First-principles data

antiperovskite Na3OCl was studied in PBE, where its calculated max. energy gap near E_F equals 2.256 eV and its calculated highest occupied to lowest unoccupied eigenvalue gap equals 2.256 eV.
InGa2Al3N6 in P3m1 was studied in HSE06@PBE, where its calculated max. energy gap near E_F equals 2.234 eV and its calculated highest occupied to lowest unoccupied eigenvalue gap equals 2.234 eV.
Within HSE06, a vanadium-for-hafnium substitution in Hf2N2S in P-3m1, trigonal (1/12 substitution) (remark: doubtful: the run may have ended in a false, metastable or unconverged electronic or spin state) is found to have a calculated max. energy gap near E_F of 0.506 eV and a calculated highest occupied to lowest unoccupied eigenvalue gap of 0.506 eV.
A tin-for-antimony substitution (Sn_Sb) (site 1 of 2) in a sheet of GeSb2Te4 (GST124) (1/8 substitution) was studied in r2SCAN, where its calculated max. energy gap near E_F equals 0.715 eV and its calculated highest occupied to lowest unoccupied eigenvalue gap equals 0.000 eV.
A gallium-for-titanium substitution (Ga_Ti) in titanium dioxide-II in Pbcn, orthorhombic (with 6.25% gallium) was studied in PBEsol, where its calculated max. energy gap near E_F equals 2.567 eV and its calculated highest occupied to lowest unoccupied eigenvalue gap equals 0.000 eV. Experiment gives TiO2 (Pbcn) a band gap of 3.18 eV (powder, nanostructure, valence-loss EELS and UV-VIS diffuse reflectance).
Within r2SCAN, a neutral sulfur antisite on the selenium site (S_Se) in Li3PS2Se2 in Fmm2, orthorhombic (calculated in a cell of 32 atoms) is found to have a calculated max. energy gap near E_F of 2.643 eV and a calculated highest occupied to lowest unoccupied eigenvalue gap of 2.643 eV.
Within SCAN, a neutral nitrogen vacancy (V_N) in ordered Al0.75In0.25N in P-43m, cubic (calculated in a cell of 32 atoms) is found to have a calculated max. energy gap near E_F of 2.680 eV and a calculated highest occupied to lowest unoccupied eigenvalue gap of 0.000 eV.
Na5ReO6 in C2/m, monoclinic was studied in LAK, where its calculated max. energy gap near E_F equals 2.707 eV and its calculated highest occupied to lowest unoccupied eigenvalue gap equals 2.707 eV.
Within HSE06@PBE, ZnGaPS in R3m, rhombohedral is found to have a calculated max. energy gap near E_F of 2.732 eV and a calculated highest occupied to lowest unoccupied eigenvalue gap of 2.732 eV.
In2Al5AsSb6 in P1, triclinic was studied in r2SCANh, where its calculated max. energy gap near E_F equals 1.523 eV and its calculated highest occupied to lowest unoccupied eigenvalue gap equals 1.523 eV.
Within PBE+D3(BJ), a neutral selenium antisite on the molybdenum site (Se_Mo) in WMoS3Se in P3m1, trigonal (calculated in a cell of 24 atoms) is found to have a calculated max. energy gap near E_F of 0.428 eV and a calculated highest occupied to lowest unoccupied eigenvalue gap of 0.000 eV.
A gallium-for-zinc substitution (Ga_Zn) (site 4 of 5) in 15R-zinc sulfide in R3m, rhombohedral (1/20 substitution) was studied in PBE (remark: doubtful: the moment doesn't fit the electron count, so bands are partly filled on this k-mesh), where its calculated max. energy gap near E_F equals 1.836 eV and its calculated highest occupied to lowest unoccupied eigenvalue gap equals 0.000 eV. In experiments on undoped ZnS (sphalerite, F-43m), the band gap is 3.54 eV (298 K).